DFT results

According to DFT-PBEsol, a neutral O vacancy defect (next to 1 Cd and 3 Zn) in CdZnO₂ in R3m, no. 160 (28 atoms per supercell, pure elements as reference) has a formation enthalpy of 3.2 eV. At the DFT-PBE level, a neutral P antisite on the Ga site (site 2 of 2) in Ga₃AlP₄ in Pmm2, no. 25 (32-atom supercell) shows a mean outward relaxation of the nearest neighbours around the defect of 0.048 Å and a maximum change in position of a host atom of 0.075 Å. At the LAK level, substitutional Ti on the Nb site in 1:2 ordered perovskite Ba₃MgNb₂O₉ (25% Ti doping) (remark: doubtful: the cells may be in different spin or electronic states, so their differences needn't come from the stated change) shows a calculated max. energy gap near E_F of 3.309 eV. At the DFT (LDA) level, wurtzite CdTe (101̄0) in P6₃mc, no. 186 (d_slab = 4.0 Å) shows a calculated E_g^dir of 1.755 eV. Measurements on CdTe (P63mc) find a band gap of 1.47 eV (film, UV-Vis absorption). At the DFT-PBE level, a thin (001)-oriented layer of Ag (ca. 10 Å thick, outermost silver exchanged for iron) shows a workfunction of 4.1 eV. At the PBE+D3(BJ) level, trigonal BaSi₂ in P3̄m1, no. 164 shows an average DOS within approximately ±0.4 eV of the Fermi level of 0.265 states/eV per atom. According to DFT-PBE, HfZrNbN3 in C2 has an average DOS within approximately ±0.4 eV of the Fermi level of 0.347 states/eV per atom. At the DFT-PBE level, GaAl₄Sb₅ (112̄0) in R3m, no. 160 (d_slab = 4.4 Å) shows an electron affinity χ of 3.7 eV. At the PET-MAD-S 1.6 (machine-learned potential) level, a neutral Ge vacancy defect (site 2 of 2) in SnGe₂Te₃ in Cm, no. 8 (24 atoms per supercell, pure elements as reference) shows a formation enthalpy of -0.1 eV. At the HSE06@PBE level, a thin (110)-oriented layer of Si₂N₂O (ca. 14 Å thick, outermost nitrogen exchanged for arsenic) shows a calculated E_g^dir of 2.268 eV. At the DFT-PBE level, a neutral Te vacancy (site 4 of 6) in MgZn5Te6 in P1 (24-atom cell) shows a calculated max. energy gap near E_F of 1.382 eV and a calculated HOMO-LUMO gap of 1.382 eV. At the DFT-PBEsol level, TiGeSi (001) in P2/c, no. 13 (d_slab = 6.5 Å) shows an E_surf of 1.9 J/m2. According to AM05, substitutional Cd on the Pb site in Ga₄PbSi in R3m, no. 160 (1 of 4 replaced) has an average DOS within approximately ±0.4 eV of the Fermi level of 0.396 states/eV per atom. At the DFT-r2SCAN level, rocksalt InN (001) (d_slab = 9.3 Å) shows an E_surf of 1.0 J/m2. According to PET-OMat-S+D3(BJ) (machine-learned potential), InGaSeTe in Cm, no. 8 has a V/N of 30 Å^3/atom. At the PBE+D3(BJ) level, Sb substituting for Se (site 3 of 4) in TiSn3Se8 in C2/m (6.25% Sb) shows a ⟨d⟩ from the doped site to its 3 NNs of 2.728 Å and a relative variation of the volume per atom of 4.541 %. At the DFT (LDA) level, substitutional P on the S site (site 1 of 3) in Mo₂S₃Se in P3̄m1, no. 164 (1 of 18 replaced) (remark: doubtful: it includes the strain energy of another functional's geometry) shows a substitution energy E_sub of 1.8 eV. According to r²SCAN+D3(BJ), the (110) surface of zinc-blende GaSb in F-43m (13.0 Å film) has an E_vac − E_VBM of 4.7 eV. Experimentally, the (110) surface of GaSb (F-43m) has an ionisation energy of 4.91 eV ((110) face). According to DFT-PBE, TiMoN₂ (101̄0) in P3̄m1, no. 164 (d_slab = 9.7 Å) has an average DOS within approximately ±0.2 eV of the Fermi level of 0.439 states/eV per atom. At the DFT (LDA) level, CdHgSeTe (112̄0) in P3m1, no. 156 (d_slab = 4.4 Å) shows an E_surf of 0.2 J/m2. According to HSE06@PBE, a 2D sheet of Sn₂S₃Se in Pm, no. 6 (1-layer) has a calculated energy band gap of 1.8 eV. According to SevenNet-0+D3(BJ) (machine-learned potential), a neutral S vacancy defect (site 1 of 4) in Hf₃ZrS₈ in P3̄m1, no. 164 (36 atoms per supercell, pure elements as reference) has a formation enthalpy of 3.3 eV. According to HSE06@PBE, Ge4S2SeTe in Cm has a calculated E_g^dir of 0.604 eV. According to DFT-PBEsol, the (100) surface of SrCaTi2O6 in I-42m (5.4 Å film) has an E_surf of 0.9 J/m2.